| Formula | Symmetry | Case | Theory | Remark | Calculated min. direct gap [eV] | experimental value |
|---|---|---|---|---|---|---|
| Al3BP3As | Pmm2 | (010) surface, 9.3 Å film | LDA | doubtful: the gap is so narrow that the bands may be crossed or inverted | 0.638 | - |
| GeBi2S4 | R-3m | ultrathin sheet, 2 layers | HLE17 | - | 1.453 | - |
| ZnMg2O3 | Cmmm | - | GW (G0W0 from PBE) | - | 5.160 | - |
| PbGaIO6 | P312 | (11-20) slab, 5.2 Å film | HSE06 | - | 3.958 | - |
| NbScO4 | C2/m | (100) slab, 12.3 Å film | HSE12s | - | 5.275 | bulk NbScO4 (monoclinic wolframite-type, P2/c): band gap = 4.8 eV (powder, UV-vis diffuse reflectance) |
| Na3BrI2 | I4/mmm | (110) slab, 9.4 Å film | HSE06 | - | 4.883 | - |
| ordered Sc0.25In0.5Al0.25N | I-4 | (100) slab, 12.0 Å film | PBEsol | - | 0.267 | - |
| HgAsP | R3m | (11-20) slab, 5.1 Å film | HISS | - | 1.757 | - |
| GaLiSi2O6 | C2/c | (001) slab, 9.9 Å film | HSE06 | - | 4.046 | - |
| UO3 | P2_12_12_1 | (100) slab, 7.8 Å film | HSE06 | - | 3.700 | bulk UO3 (P21): band gap = 2.17 eV (experimental value quoted from Idriss) |
| TeO2 | Ima2 | - | HSE06 | - | 4.148 | TeO2 (alpha-TeO2 (paratellurite), P41212): smallest direct gap = 3.79 eV (powder, diffuse reflectance spectroscopy) |
| NiSrO3 | P6_3mc | (10-10) slab, 9.3 Å film | LDA+U | - | 1.709 | - |
| NiS2 | P2_1/c | ultrathin sheet, 4 layers | HSE06 | - | 1.942 | - |
| AgSbS2 | P2/c | (100) slab, 9.8 Å film | HSE12 | - | 2.110 | bulk AgSbS2 (miargyrite, monoclinic, Cc): band gap = 1.72 eV (powder, diffuse reflectance spectroscopy) |
| YSbS3 | P2_1/m | (010) slab, 8.1 Å film | HSE06 | - | 2.408 | - |
| ordered TlBr0.8I0.2 | I4/mmm | - | BEEF-vdW | - | 1.987 | - |
| SnCd2Br6 | C2/m | ultrathin sheet, 2 layers | rVV10 | - | 2.265 | - |
| Rh2O3(II)-type Ga2O3 | - | (100) slab, 7.4 Å film | GW (G0W0 from r2SCAN) | - | 5.150 | bulk Ga2O3 (β, C2/m): smallest direct gap = 4.9 eV (ARPES) |
| PoHgSe2 | C2/m | - | MGGAC | - | 1.188 | - |
| BaTiO3 | C2/c | (110) surface, 15.1 Å film | r2SCAN+D3(BJ)-ATM | - | 3.933 | bulk BaTiO3 (tetragonal, P4mm): smallest direct gap = 3.05 eV (single crystal, 298 K, from k^2 extrapolation, optical absorption edge) |
| ZrSSe | Pnma | (010) slab, 7.7 Å film | r2SCAN | - | 1.250 | - |
| AgYSe2 | P-3m1 | (11-20) slab, 8.0 Å film | HSE06 | - | 2.656 | - |
| NbGaO4 | Pnc2 | (010) slab, 9.3 Å film | HSE06 | - | 4.868 | - |
| ZnGaInO4 | R3m | (11-20) slab, 5.0 Å film | PBEsol | doubtful: the cells may differ in a second way, such as a distortion that only some of them made, so their differences needn't come from the stated change | 1.180 | bulk ZnGaInO4 (R-3m): band gap = 3.5 eV (single crystal) |
| Ga2Si2O7 | P2_1/c | - | GW (G0W0 from r2SCAN) | - | 6.745 | - |
| Zr2N2O | I4/mmm | (100) surface, 12.0 Å film | HSE06 | - | 3.469 | - |
| SrSn2Te3 | C2/m | - | HSE06 | - | 1.113 | - |
| PbO2 | Pnnm | - | LDA | - | 0.311 | - |
| SnCsF2Br | Cm | (010) slab, 10.7 Å film | HSE06 | - | 4.063 | - |
| AlB2P2As | C2 | (100) surface, 15.4 Å film | LDA | - | 0.427 | - |
| AgAlO2 | - | (100) film, about 11 Å thick, with Cu for the outermost Ag | HSE12+SOC | - | 2.228 | - |
| Bi2Si2O7 | C2/m | (110) slab, 16.7 Å film | r2SCAN | - | 2.849 | - |